DFT results

PW91 gives a (0001) film of Ag (thickness ~14 Å, Fe replacing the outermost Ag atoms) a density of states within about 0.2 eV of the Fermi level of 1.031 states/eV per atom and a spin polarisation near the Fermi level of -67.46 %.

DFT (PBE) predicts that Cu2InAlO4(010) [C2/m, No. 12] (4.6-Å-thick slab) has an ionization potential of 4.75 eV.

HSE06@PBE gives wurtzite ZnS [P6_3mc, No. 186] a computed smallest direct gap of 3.478 eV. Measurements on it find a band gap of 3.91 eV (2H, 2 K, gap at Gamma).

GFN1-xTB (tight binding) gives Ga5P4Sb [Cm, No. 8] a volume of 23.7 Å³ per atom.

DFT (PBEsol) gives Co2Zn11 [I-43m, No. 217] a lattice constant a of 8.787 Å. In the lab, it shows a = 8.965 Å (single crystal, 293 K, single-crystal X-ray diffraction).

DFT (PBE) gives B2 RuAl(110) [Pm-3m, No. 221] (10.5-Å-thick slab) a work function of 4.86 eV.

MS2 predicts that the (100) surface of K2HgO2 [I4/mmm] (7.8 Å film) (remark: doubtful: it includes the strain energy of another functional's geometry) has a surface energy of 0.44 J/m².

DFT (r2SCAN) predicts that spinel Na2WO4 has an energy of formation of -2.34 eV per atom. Experiment gives Na2WO4 (Fd-3m) a formation enthalpy of -2.2859 eV/atom.

DFT (LDA) gives the (0001) surface of Sr3CrN3 [P63/m] (13.0 Å film) (remark: doubtful: a reported test of magnetic order or of stability may not show what is said of it) a work function of 2.76 eV.

DFT (PBE) gives AlVC2 [P3m1] a bulk modulus of 163 GPa.

PET-OMat-S+D3(BJ) (machine-learned potential) gives a neutral Ga vacancy (site 2 of 2) in GaSe [P-6m2] (under -0.75% of biaxial strain in the (0001) plane, 32-atom cell, Se-rich) a defect formation energy of 1.17 eV.

DFT (r2SCAN) gives the (11-20) surface of CoAgCu [P3m1] (6.6 Å film) (remark: not the ground state) a work function of 4.23 eV.

DFT (r2SCAN) predicts that WMo2(10-10) [P-3m1, No. 164] (3.8-Å-thick slab) has a work function of 4.04 eV.

DFT (r2SCAN) predicts that a neutral V_Hf center (site 2 of 3) in Hf3ZrC2N2 [Pmm2, No. 25] (32-atom simulation cell) has a density of states within about 0.4 eV of the Fermi level of 0.151 states/eV per atom.

PBE+D3 gives CSi3(11-20) [R3m, No. 160] (5.1-Å-thick slab) a density of states within about 0.2 eV of the Fermi level of 0.386 states/eV per atom.

PBE+D3(BJ) gives a sheet of Sb4SeTe5 [Cm, No. 8] (1L nanosheet) a cleavage energy of 0.46 J/m².

hybrid DFT (HSE06) gives a neutral V_N center (3-fold site) in Al2InN3 [Cmc2_1, No. 36] (48-atom simulation cell) a computed widest gap near the Fermi level of 2.998 eV and a computed gap between filled and empty levels of 0.000 eV.

MACE-MPA-0 (machine-learned potential) predicts that a Pb_Bi center in Rh2Bi [Fm-3m, No. 225] (substitution level 1/8) has a substitution energy of 0.36 eV.

SevenNet-0 (machine-learned potential) gives Ta2Nb2MoWP6 [Amm2, No. 38] a shear modulus (Hill average) of 69.77 GPa, a Young's modulus (Hill average) of 187.2 GPa, a highest zone-centre vibration of the computed cell of 375.8 cm⁻¹, an energy of mixing from TaNbMoP3 and TaNbWP3 in the Amm2 structure of -2.040 meV/atom, a Poisson's ratio (Hill average) of 0.341 and a longitudinal speed of sound in a polycrystal of 5.648 km/s.

DFT (r2SCAN) predicts that the (110) surface of CoNiSi4 [I41/amd] (7.5 Å film) has a computed band gap of 0.00 eV.

DFT (LDA) gives InGa2Sb3(100) [I-4m2, No. 119] (8.7-Å-thick slab) a computed band gap of 0.42 eV.

PBE+rVV10L predicts that a (001) film of Mg2ZnO3 (~9 Å thick ({110} of the parent cubic lattice)) has an electron affinity of 3.20 eV.

PBE+D3(BJ) gives TiMo3S4Te4 [P3m1, No. 156] a density of states within about 0.4 eV of the Fermi level of 0.376 states/eV per atom.

rev-vdW-DF2 gives a neutral V_Te center in trigonal Te (27-atom supercell at +1.6% equibiaxial strain parallel to (0001), pure elements as reservoirs) (remark: doubtful) a defect formation energy of 1.17 eV. In the lab, Te (P3121) shows a vacancy formation energy of 0.8 eV (single crystal, approximate, from quenched-in acceptor concentration attributed to vacancies, quenching).